Calculated properties

| Compound | Symmetry | Case | Functional | Remark | Result | experiment |
|---|---|---|---|---|---|---|
| Sc3BAlN5 | Cm | - | PBEsol | without LO-TO splitting | ω_max(Γ) 1128 cm^-1 | - |
| InGa2P3 | No. 156 | -1% strain applied along the [0001] axis | PBE+D3 | - | strain-induced change in total energy 1.187 meV atom⁻¹; uniaxial stress (+ tensile, − compressive) -1.370 GPa | - |
| SnReSSe3 | No. 156 | - | LDA | - | DOS within ~0.2 eV of E_F 0.578 states/eV per atom | - |
| chromium disulfide | No. 205 | - | PBEsol | - | net spin moment 0.7 μ_B/atom | - |
| TiSn2GeO8 | No. 35 | - | LDA | - | enthalpy of formation -2.3 eV atom⁻¹ | - |
| Zr2TiN | No. 194 | - | RPBE | doubtful: it includes the strain energy of another functional's geometry | enthalpy of formation -0.8 eV atom⁻¹ | - |
| Hf3SSe5 | P3m1 | - | PBE+D3(BJ) | - | enthalpy of formation -1.4 eV atom⁻¹ | - |
| Cd2Mg2ZnTe5 | No. 160 | - | r2SCAN | - | hole conductivity effective mass (directional harmonic mean) 0.321 m₀ | - |
| AgSbOSe | No. 156 | - | MACE-MPA-0 (machine-learned potential) | - | enthalpy of formation -0.3 eV atom⁻¹ | - |
| ordered Hf0.5Ti0.5B2 | No. 191 | +3.6% [0001] uniaxial strain, lateral dimensions fixed | r2SCAN | without LO-TO splitting | ω_max(Γ) 861 cm^-1 | - |
| CdI2-type cobaltous bromide | - | - | r²SCAN+rVV10 | - | maximum spin magnetic moment on a single atom 2.586 μ_B | ordered moment = 2.8 μB (hexagonal, for Co, neutron diffraction) |
| OsTeSe | No. 31 | - | r2SCAN | - | volume per atom 21 A^3/atom | - |
| ordered InSb0.5As0.5 | No. 156 | - | RPBE | - | volume per atom 34 A^3/atom | - |
| ordered Sn0.5Ge0.5N | No. 46 | (001) plane strained biaxially by -2.25%, remaining dimensions unchanged | PBEsol | - | electron effective mass m* 0.25 m₀ | - |
| Ba2AlTaO6 | Fm-3m | - | PBE | - | crystallographic density D_x 7.359 g/cc; average distance from each atom to its closest neighbor 2.172 angstrom; unit-cell parameter a 8.053 angstrom; average distance from the Al site to its 6 nearest neighbors 1.999 angstrom | - |
| YIn4N5 | No. 139 | - | LDA | - | calculated band gap 0.0 eV | - |
| D022 TiAl3 | I4/mmm | at 6 GPa | EAM (force field) | doubtful: it relaxed to a cell whose proportions differ from the given one's by over 8% | volume per atom 16 A^3/atom | - |
| Ta2NbCo9 | No. 164 | at p = 5 GPa | PBEsol | - | volume per atom 11 A^3/atom | - |
| ordered In0.2Ga0.8N | No. 82 | - | PBEsol0 | - | calculated lowest direct bandgap 3.058 eV | In0.2Ga0.8N (alloy, P63mc): band gap = 2.58 eV (film, 51 nm, band-edge photoluminescence peak) |
| GaAl6P7 | No. 119 | - | PBEsol | - | enthalpy of formation -0.5 eV atom⁻¹ | - |
| antiperovskite Co3InN | - | spin polarisation off | PBE | - | DOS within ~0.4 eV of E_F 1.174 states/eV per atom | - |
| In6WO12 | R-3 | +4.5% biaxial strain in the (0001) plane | PET-OMat-S+D3(BJ) (machine-learned potential) | - | volume per atom 13 A^3/atom | unstrained In6WO12 (R-3): volume = 12.19 Å³/atom (diffraction) |
| Pt3Ag | No. 65 | - | PBE | doubtful: it includes the strain energy of another functional's geometry | enthalpy of formation 0.0 eV atom⁻¹ | - |
| beta-elemental tin | - | (001) in-plane biaxial strain of -1.5% | PBE | - | volume per atom 28 A^3/atom | unstrained Sn (I41/amd): volume = 27.05 Å³/atom (diffraction) |
| matlockite-type SrFCl | No. 129 | (001) in-plane biaxial strain of +1.2% | PET-MAD-S 1.6 (machine-learned potential) | - | volume per atom 20 A^3/atom | unstrained SrFCl (P4/nmm): volume = 19.74 Å³/atom (diffraction) |
| manganese(II) metavanadate | No. 12 | at p = 16 GPa | PBE+U | - | calculated band gap 0.0 eV | - |
| tetragonal SrTiO3 | I4/mcm | +0.75% biaxial strain in the (001) plane | PET-OMat-S (machine-learned potential) | - | lowest zone-center optical phonon frequency (negative if imaginary) -166.5 cm^-1 | - |
| Ba6ZrSnO2 | P4/mmm | +1% uniaxial strain along [001] | LDA | - | mean transverse normal strain -0.234 % | - |
| CaAgGaSb2 | No. 156 | (0001) in-plane biaxial strain of +1% | PBEsol | - | calculated band gap 0.0 eV | - |
| LiAgNb2O6 | No. 146 | (0001) plane strained biaxially by +3.6%, remaining dimensions unchanged | PBE | - | electron effective mass m* 1.69 m₀ | - |
| Ruddlesden-Popper Sr2ZrO4 | I4/mmm | -2.4% uniaxial strain along [001] | WC | doubtful | electron effective mass m* 0.50 m₀ | - |
| ordered NaCl0.8Br0.2 | No. 139 | - | PBEsol | - | B_0 25 GPa | - |